DFT results

romarchite (tin(II) oxide) by HSE06 -> calculated E_gap 0.3 eV; vs measured: band gap = 0.7 eV
ScTeBr in Pmmn, No. 59 by r2SCAN+rVV10 -> calculated E_gap 0.8 eV
CrHgRbO4 in C2/m, No. 12 by HSE06 -> calculated E_gap 3.3 eV
BiAuO2 in C2/m by HSE06 -> calculated E_gap 1.9 eV
CdHgCs2Cl6 in Fm-3m, No. 225 by HSE06 -> calculated E_gap 1.7 eV
LuGeF7 in P63/m, No. 176 by HSE06 -> calculated E_gap 8.2 eV
KAsF6 (potassium hexafluoroarsenate(V)) in P-3, No. 147 by r2SCAN+rVV10 -> calculated E_gap 6.7 eV
KPt7(CN)15 in C2 by HSE06 -> calculated E_gap 4.1 eV
Tl3Ca in Pm-3m, No. 221 by r2SCAN+rVV10 -> calculated E_gap 0.0 eV; vs measured: band gap = 0 eV (a metal, no gap)
GaAsP2O8 in C2, No. 5 by G0W0 with spin-orbit coupling -> calculated E_gap 7.2 eV
Cd4CsAs3 in P4/mmm, No. 123 by evGW0 -> calculated E_gap 0.7 eV
Cu3RbBr2Cl2 in C2, No. 5 by DD-r2SCANH with spin-orbit coupling -> calculated E_gap 4.5 eV
PdAgRb2Cl5 in Cmmm, No. 65 by HSE06 -> calculated E_gap 2.5 eV
Rb3HfSbS2 in Cm by HSE06 -> calculated E_gap 0.7 eV
mixed-valence perovskite AuCsI3 by r2SCAN+rVV10 -> calculated E_gap 0.5 eV; vs measured: band gap = 1.31 eV (mixed-valence double perovskite, direct)
Cs2PoI6 in Fm-3m, No. 225 by HSE06 -> calculated E_gap 2.2 eV
Sm4O4Se3 in Amm2, No. 38 by HSE06 (remark: 4f levels left out) -> calculated E_gap 2.1 eV; vs measured: band gap = 1.9 eV (diffuse reflectance)
PbClF (lead chloride fluoride) in P-62m, No. 189 by r2SCAN+rVV10 -> calculated E_gap 3.8 eV; vs measured: PbClF (P4/nmm): optical gap = 4.59 eV (single crystal, transmission edge)
Au2AgRbSe2 in C2/m, No. 12 by r2SCAN+rVV10 -> calculated E_gap 1.4 eV
RuSeS in P213, No. 198 by HSE06 -> calculated E_gap 1.4 eV
Ge2N3H in Cmc21, No. 36 by HSE06 -> calculated E_gap 4.6 eV
CaSrNF in R3m, No. 160 by DD-r2SCANH with spin-orbit coupling -> calculated E_gap 3.7 eV
MgTl2Cl2 in P-3m1, No. 164 by r2SCAN+rVV10 -> calculated E_gap 0.0 eV
ScLiCs2Cl6 in Fm-3m, No. 225 by HSE06 -> calculated E_gap 5.4 eV
antiperovskite RhMn3N by r2SCAN -> calculated E_gap 0.0 eV
IrTlCs2Br6 in Fm-3m, No. 225 by PBEsol -> calculated E_gap 1.3 eV
ScHTeS in Cmc21 by HSE06+D3 -> calculated E_gap 0.8 eV
orthorhombic distrontium silicide, start: r²SCAN by GW (G0W0 from r2SCAN) -> calculated E_gap 0.9 eV
AuMgGe in F-43m, No. 216 by r2SCAN -> calculated E_gap 0.0 eV
AlIrSr2 in R3m, No. 160 by r2SCAN -> calculated E_gap 0.0 eV
SnGa4S4 in Pa-3, No. 205 by HSE06 -> calculated E_gap 2.8 eV
Ga5Te6Cl3 in Pm, No. 6 by r2SCAN+rVV10 -> calculated E_gap 0.6 eV